We ran r²SCAN on Mg3Rh4Si in I4/mmm, #139 and found that its 11 component of the elastic stiffness tensor in Voigt notation is 281 GPa, its 12 component of the elastic stiffness tensor in Voigt notation is 106 GPa, its 13 component of the elastic stiffness tensor in Voigt notation is 98.9 GPa, its 33 component of the elastic stiffness tensor in Voigt notation is 249 GPa, its 44 component of the elastic stiffness tensor in Voigt notation is 82.4 GPa and its 66 component of the elastic stiffness tensor in Voigt notation is 91.3 GPa. When Ti3Ru in Immm is calculated with r²SCAN, the 44 component of the elastic stiffness tensor in Voigt notation is 88.9 GPa, the 55 component of the elastic stiffness tensor in Voigt notation is 85.1 GPa and the 66 component of the elastic stiffness tensor in Voigt notation is 58.1 GPa. When Sc6Zn5Si in Cmmm is calculated with r²SCAN, the 11 component of the elastic stiffness tensor in Voigt notation is 171 GPa, the 12 component of the elastic stiffness tensor in Voigt notation is 21.6 GPa, the 13 component of the elastic stiffness tensor in Voigt notation is 68.8 GPa, the 22 component of the elastic stiffness tensor in Voigt notation is 162 GPa, the 23 component of the elastic stiffness tensor in Voigt notation is 65.6 GPa and the 33 component of the elastic stiffness tensor in Voigt notation is 121 GPa. We ran r²SCAN on Ruddlesden–Popper Nd2Ti2O5S2 and found that its 11 component of the elastic stiffness tensor in Voigt notation is 254 GPa, its 12 component of the elastic stiffness tensor in Voigt notation is 92.6 GPa, its 13 component of the elastic stiffness tensor in Voigt notation is 96.6 GPa, its 33 component of the elastic stiffness tensor in Voigt notation is 166 GPa, its 44 component of the elastic stiffness tensor in Voigt notation is 45.6 GPa and its 66 component of the elastic stiffness tensor in Voigt notation is 116 GPa. We ran r²SCAN on LiBeN2H5F4 in Pna21, #33 and found that its 11 component of the elastic stiffness tensor in Voigt notation is 67.4 GPa, its 12 component of the elastic stiffness tensor in Voigt notation is 23.2 GPa, its 13 component of the elastic stiffness tensor in Voigt notation is 28.1 GPa, its 22 component of the elastic stiffness tensor in Voigt notation is 45.8 GPa, its 23 component of the elastic stiffness tensor in Voigt notation is 29.7 GPa and its 33 component of the elastic stiffness tensor in Voigt notation is 66.9 GPa. When InZr2S4 in P2/m, #10 is calculated with r²SCAN+rVV10, the 46 component of the elastic stiffness tensor in Voigt notation is -0.7 GPa. We ran r²SCAN on Ca2PdCu4Ga3 in P-4m2, #115 and found that its 11 component of the elastic stiffness tensor in Voigt notation is 95.9 GPa, its 12 component of the elastic stiffness tensor in Voigt notation is 64.1 GPa, its 13 component of the elastic stiffness tensor in Voigt notation is 85.9 GPa, its 33 component of the elastic stiffness tensor in Voigt notation is 111 GPa, its 44 component of the elastic stiffness tensor in Voigt notation is 25.1 GPa and its 66 component of the elastic stiffness tensor in Voigt notation is 27.7 GPa. We ran r²SCAN+rVV10 on BaSn3S6 in P21/m and found that its 46 component of the elastic stiffness tensor in Voigt notation is 4.2 GPa. We ran r²SCAN+rVV10 on PtN2Se2 in C2/m, #12 and found that its 11 component of the elastic stiffness tensor in Voigt notation is 92.4 GPa, its 12 component of the elastic stiffness tensor in Voigt notation is 28.1 GPa, its 13 component of the elastic stiffness tensor in Voigt notation is 5.6 GPa, its 22 component of the elastic stiffness tensor in Voigt notation is 90.8 GPa, its 23 component of the elastic stiffness tensor in Voigt notation is 6.1 GPa and its 33 component of the elastic stiffness tensor in Voigt notation is 14.1 GPa. We ran r²SCAN+rVV10 on TaCl4 in C2/m, #12 and found that its 11 component of the elastic stiffness tensor in Voigt notation is 30.1 GPa, its 12 component of the elastic stiffness tensor in Voigt notation is 8.1 GPa, its 13 component of the elastic stiffness tensor in Voigt notation is 4.8 GPa, its 22 component of the elastic stiffness tensor in Voigt notation is 103 GPa, its 23 component of the elastic stiffness tensor in Voigt notation is 8.6 GPa and its 33 component of the elastic stiffness tensor in Voigt notation is 31.5 GPa. When La3ON2 in Immm, #71 is calculated with r²SCAN, the 44 component of the elastic stiffness tensor in Voigt notation is 63.8 GPa, the 55 component of the elastic stiffness tensor in Voigt notation is 77.0 GPa and the 66 component of the elastic stiffness tensor in Voigt notation is 66.0 GPa. We ran r²SCAN on skutterudite LaRu4Sb12 and found that its 11 component of the elastic stiffness tensor in Voigt notation is 208 GPa, its 12 component of the elastic stiffness tensor in Voigt notation is 51.9 GPa and its 44 component of the elastic stiffness tensor in Voigt notation is 45.4 GPa. As measured, it has a C11 of 167.6 GPa (single crystal, 77 K, ultrasound). When C11H19NO4 in P1, #1 is calculated with r²SCAN+rVV10, the 44 component of the elastic stiffness tensor in Voigt notation is 8.7 GPa, the 55 component of the elastic stiffness tensor in Voigt notation is 9.3 GPa, the 66 component of the elastic stiffness tensor in Voigt notation is 14.0 GPa, the 14 component of the elastic stiffness tensor in Voigt notation is -0.8 GPa, the 15 component of the elastic stiffness tensor in Voigt notation is -1.0 GPa and the 16 component of the elastic stiffness tensor in Voigt notation is 9.9 GPa. When Ba4Fe2PtO10 in Cmce, #64 is calculated with r²SCAN+U, the 11 component of the elastic stiffness tensor in Voigt notation is 183 GPa, the 12 component of the elastic stiffness tensor in Voigt notation is 72.6 GPa, the 13 component of the elastic stiffness tensor in Voigt notation is 56.5 GPa, the 22 component of the elastic stiffness tensor in Voigt notation is 171 GPa, the 23 component of the elastic stiffness tensor in Voigt notation is 81.0 GPa and the 33 component of the elastic stiffness tensor in Voigt notation is 151 GPa. When SrZn2GaSn in I4mm, #107 is calculated with r²SCAN, the 11 component of the elastic stiffness tensor in Voigt notation is 104 GPa, the 12 component of the elastic stiffness tensor in Voigt notation is 27.6 GPa, the 13 component of the elastic stiffness tensor in Voigt notation is 33.3 GPa, the 33 component of the elastic stiffness tensor in Voigt notation is 108 GPa, the 44 component of the elastic stiffness tensor in Voigt notation is 29.8 GPa and the 66 component of the elastic stiffness tensor in Voigt notation is 29.7 GPa. We ran r²SCAN on CaPtGe3 in I4mm, #107 and found that its 11 component of the elastic stiffness tensor in Voigt notation is 121 GPa, its 12 component of the elastic stiffness tensor in Voigt notation is 71.6 GPa, its 13 component of the elastic stiffness tensor in Voigt notation is 78.6 GPa, its 33 component of the elastic stiffness tensor in Voigt notation is 139 GPa, its 44 component of the elastic stiffness tensor in Voigt notation is 31.7 GPa and its 66 component of the elastic stiffness tensor in Voigt notation is 28.2 GPa.